First-principles data

In experiments on ZnTe (P63mc), the band gap is 2.3 eV (nanostructure, micro-photoluminescence of single nanowires at room temperature). Calculations on wurtzite zinc telluride (P6_3mc, hexagonal) (-2.4% (10-10) biaxial strain) with TASK yield a calculated band gap of 2.37 eV.
Calculations on Zr2CdC (P63/mmc) with PBEsol yield a density of states within about 0.2 eV of the Fermi level of 0.695 states/eV per atom, a shear modulus (Hill average) of 43.39 GPa, a Young's modulus (Hill average) of 115.5 GPa, an elastic constant C11 of 217.3 GPa, an elastic constant C12 of 93.18 GPa and an elastic constant C13 of 55.53 GPa.